DFT results

We ran PBE+U+D3(BJ)-ATM on tetragonal ordered HfSn0.5Si0.5O4 (I-4m2, tetragonal) and found that its volume is 12.1 Å³/atom. We ran PBEsol on valentinite (Sb2O3) and found that its volume is 16.2 Å³/atom. In experiments on it, the volume is 16.50 Å³/atom (diffraction). When orthorhombic Ti4TaNbMoAl9 (Pmmm, orthorhombic) is calculated with MACE-MPA-0 (machine-learned potential), the volume is 16.0 Å³/atom. When orthorhombic ordered Al0.75In0.25P0.5As0.5 (Fmm2, orthorhombic) is calculated with PET-OMAD-S+D3(BJ) (machine-learned potential), the volume is 22.1 Å³/atom. We ran CHGNet 0.3.0 (machine-learned potential) on trigonal ordered Ga0.5Al0.5P0.5Sb0.5 (P3m1, trigonal) and found that its volume is 24.5 Å³/atom. When triclinic AlInPO5 (P1, triclinic) is calculated with r2SCAN, the volume is 11.5 Å³/atom. When cubic tin lead telluride SnPb3Te4 (Pm-3m, cubic) is calculated with SevenNet-l3i5 (machine-learned potential), the volume is 34.8 Å³/atom. We ran SevenNet-0 (machine-learned potential) on monoclinic potassium sodium silver selenide K2Na3Ag3Se4 (Cm, monoclinic) and found that its volume is 29.3 Å³/atom.